- ideal β-cristobalite germania: revPBE theoretical band gap 2.10 eV [measured: GeO2 (rutile, P42/mnm): band gap = 4.6 eV]
- orthorhombic BST50 [#38], +1.5% axial strain along [001] at fixed cross-section: PBE theoretical band gap 1.83 eV [measured: Ba0.5Sr0.5TiO3 (alloy, Pm-3m): optical gap = 3.05 eV (film, spin-coated at 5500 rpm on Si(100), annealed 850 C, reflectance Tauc plot)]
- monoclinic Ge$_5$Si$_3$ [#8], +4.5% [100] uniaxial strain: PBE (remark: doubtful: the gap is so narrow that the bands may be crossed or inverted) theoretical band gap 0.12 eV
- trigonal InGaN$_2$ [#156], -1.5% equibiaxial strain in (11$\bar{2}$0): PBEsol (remark: doubtful: the gap is so narrow that the bands may be crossed or inverted) theoretical band gap 0.12 eV [measured: In0.5Ga0.5N (alloy, wurtzite, P63mc): band gap = 1.75 eV (film, 295 K, optical absorption)]
- Cs2RbBr3 [I4/mmm], on the lattice of Cs2RbCl3: HSE06@PBE theoretical band gap 5.62 eV
- wurtzite cadmium telluride, +3% equibiaxial strain in (0001): PBE theoretical band gap 0.45 eV [measured: CdTe (P63mc): band gap = 1.47 eV (film, UV-Vis absorption)]
- InGaSe$_2$, nanosheet, at the lattice parameters of InGaS$_2$: GLLB-SC theoretical band gap 2.83 eV
- Al7P3As4 [C2]: RPBE theoretical band gap 1.60 eV
- hexagonal gallium nitride: GW (G₀W₀@PBE) theoretical band gap 3.13 eV [measured: band gap = 3.4 eV (bulk)]
- cubic BaSnO3 [Pm-3m]: PBEsol theoretical band gap 0.71 eV [measured: band gap = 3.0 eV (cubic perovskite, indirect, approximate)]
- cubic Ba$_2$ZrSnO$_6$ [#225], at p = 6 GPa: revTPSS theoretical band gap 4.78 eV [measured: BaZr0.5Sn0.5O3 (alloy, Pm-3m) at ambient pressure: band gap = 4.2 eV (UV-vis diffuse reflectance at room temperature)]
- trigonal Na$_3$LiS$_4$ [#164]: HSE06@PBE theoretical band gap 2.39 eV
- tetragonal strontium hydride bromide [#129]: PBE+D3(BJ) theoretical band gap 3.69 eV
- rhombohedral InGa$_2$AlO$_6$ [#146]: r2SCAN theoretical band gap 3.36 eV
- MgS [P63mc]: GW (G₀W₀@PBE) theoretical band gap 4.93 eV
- hexagonal Ti$_4$ZnSiC$_2$ [#187]: vdW-DF2 theoretical band gap 0.00 eV
- trigonal SnPtS$_4$ [#164], at the lattice parameters of SnPtSe$_4$: HSE03 theoretical band gap 0.90 eV
- hexagonal GeSiC$_2$ [#187]: GW (G₀W₀@PBE) theoretical band gap 1.97 eV
- hexagonal WMoSe$_2$Te$_2$ [#187], +2.25% axial strain along [1$\bar{1}$00] at fixed cross-section: HSE06@PBE theoretical band gap 1.03 eV
- monoclinic HfTiS$_4$ [#10], [010], [001] shear strain component = +1.5%: GLLB-SC theoretical band gap 0.67 eV
- monoclinic Ga$_2$AlBAs$_4$ [#6]: PBEsol0 theoretical band gap 1.83 eV
- FeCoB2 [Pmn21]: PBEsol theoretical band gap 0.00 eV
- hexagonal tungsten disulfide [#194]: LDA theoretical band gap 0.82 eV [measured: band gap = 1.35 eV (indirect, bulk)]
- tetragonal Li$_2$LuCl$_5$ [#87], -2.25% [110] uniaxial strain: PBE theoretical band gap 4.79 eV
- tetragonal Al$_5$InN$_6$ [#123]: GW (G₀W₀@PBEsol) theoretical band gap 3.50 eV
- Mg4MnN4 [P-43m]: r2SCAN theoretical band gap 0.00 eV
- rutile-type silica: HSE06@PBE theoretical band gap 7.69 eV [measured: optical gap = 8.75 eV (single crystal, 290 K, optical absorption threshold)]
- tetragonal Ba$_2$ZnN$_2$ [#139], biaxially strained by -3% in the (100) plane, cell otherwise fixed: PBEsol+D3 (remark: doubtful: the gap is so narrow that the bands may be crossed or inverted) theoretical band gap 0.11 eV
- Mg2SnSe6S, sheet: HSE06 theoretical band gap 2.40 eV
- tetragonal Ni$_2$AlO$_4$ [#141]: HSEsol (remark: not the ground state) theoretical band gap 0.00 eV
- trigonal TaMo$_2$CrN$_4$ [#156], at p = 9 GPa: LDA (remark: doubtful) theoretical band gap 0.00 eV
- rhombohedral Li$_2$TaNbO$_6$ [#146], +1.6% [0001] uniaxial strain: AM05 theoretical band gap 3.48 eV